Computed values

According to revPBE, cubic RbBH4 in F-43m, No. 216 has a volume of 15.9 Å^3/atom.

Experiment gives TiC (Fm-3m) a bulk modulus of 240 GPa. According to PBEsol, Reuss's bound at 300 K, on the crystal relaxed again in that, B1 TiC has a compression modulus of 259 GPa.

Experimentally, SrCO3 (Pnma) has a shear modulus of 31 GPa (Brillouin scattering). At the r²SCAN+D3 level, strontianite (SrCO3) shows a shear modulus (isotropic average) of 34.0 GPa, an orientation-averaged Young's modulus of 87.3 GPa, an isotropic Poisson ratio ν of 0.284, a c11 of 78.7 GPa, a c12 of 35.9 GPa and a c13 of 47.5 GPa.

According to CAM-B3LYP, rocksalt CaTe (based on the r²SCAN-rVV10 crystal structure) has a computed min. direct gap of 6.34 eV.

Measurements on NaSb (P21/c) find a band gap of 0.82 eV. At the HSE06 with spin-orbit coupling level, NaSb in P21/c (on the r2SCAN+rVV10 structure) shows a computed band gap E_g of 0.89 eV.

Experimentally, NaCaB5O6(OH)6·5H2O (P-1) has a volume of 8.61 Å³/atom (diffraction). At the revPBE+D3 level, ulexite (NaCaB5O6(OH)6·5H2O) shows a volume of 8.5 Å^3/atom.

At the HSEsol level, β-Ba2TiO4 shows a computed band gap E_g of 5.73 eV.

At the rev-vdW-DF2 level, NaV2O4 in C2/c, No. 15 shows a total magnetic moment per atom of 0.00 μ_B/atom.